cesium silver antimony chloride double perovskite (space group Fm-3m), using the r2SCAN-rVV10 relaxed structure / DD-RSH-CAM with spin-orbit coupling / computed smallest direct band-gap energy Eg,dir 4.23 eV
Cr2GaC (chromium gallium carbide) (space group P6_3/mmc) / r2SCAN meta-GGA (remark: in its own antiferromagnetic order) / magnetic moment per atom 0.00 Bohr magnetons per atom
CuAl2-type dimanganese boride / r2SCAN+D3 / spin magnetic moment μS on the manganese atom 2.56 μ_B / spin magnetic moment μS on the boron atom 0.01 μ_B
Cr3Si (trichromium silicide) (space group Pm-3n) / r2SCAN+D4 / spin magnetic moment μS on the chromium atom 0.85 μ_B
beta-Ti3Au (space group Pm-3n) / r2SCAN-L / mean atomic volume 16.6 A^3/atom; vs experiment: volume 16.54 Å³/atom (diffraction)
La4FeSb2S10 (space group Pbcm) / r2SCANh / spin magnetic moment μS on the iron atom 3.31 μ_B
C14 ScMn2 (space group P6_3/mmc) / B3LYP / formation energy -0.06 eV/atom
TlCr5Se8 (space group C2/m) / SCAN / computed smallest direct band-gap energy Eg,dir 1.19 eV
sphalerite-type cadmium selenide / optB86b-vdW / formation energy -0.56 eV/atom; vs experiment: CdSe (P63mc): formation enthalpy -144.4 kJ/mol, or -0.7483 eV/atom (298 K, third-law analysis of optical vapour pressures and published emf data)
Na2In2GeS6 (space group Cc) / r2SCAN meta-GGA / mean atomic volume 25.7 A^3/atom; vs experiment: volume 25.07 Å³/atom (293 K, diffraction)
NbFeSb (niobium iron antimonide) (space group F-43m) / optB86b-vdW / P-wave velocity 5.74 km/s / transverse sound velocity 3.09 km/s / θD 395 K; vs experiment: Debye temperature 375 K (polycrystal, calorimetric, C/T vs T² fit below 11 K)
Fe2P-type Pt2Ge / r2SCAN meta-GGA / E_coh 5.44 eV/atom
rock-salt calcium sulphide / HSE06 hybrid DFT / νTO(Γ) 225 cm-1; vs experiment: zone-centre TO phonon 229 cm⁻¹
HgTe (mercuric telluride) (space group F-43m) / LAK / mean atomic volume 37.9 A^3/atom; vs experiment: volume 33.50 Å³/atom (diffraction)
CuSe3Br (space group Pmna) / r2SCANh / computed smallest direct band-gap energy Eg,dir 2.13 eV
Bi12TiO20 (space group I23) / BLYP / mean atomic volume 17.9 A^3/atom; vs experiment: volume 16.09 Å³/atom (293 K, diffraction)